Task: estimate the HSE06@PBE result for ordered GeS0.25Se0.625Te0.125 (Pm) (+1% uniaxial strain along [100]).
Answer: calculated VBM–CBM gap 1.12 eV

Q: What does HSE06@PBE give for ordered SnS1.25Se0.75 (Cm) (-2.4% biaxial strain in the (001) plane, other dimensions held)?
A: The calculated VBM–CBM gap is 0.98 eV.
As measured, unstrained SnS1.25Se0.75 (alloy, P-3m1) has an optical gap of 1.71 eV (300 K, piezoreflectance).

Task: estimate the WC result for La3ReO8 (Cmcm) (+3.38% shear strain between [010] and [100]).
Answer: calculated VBM–CBM gap 1.89 eV

Q: What does DFT (r2SCAN) give for calcite-type ZnCO3 (+1.6% biaxial strain in the (0001) plane, other dimensions held)?
A: The calculated VBM–CBM gap is 4.34 eV.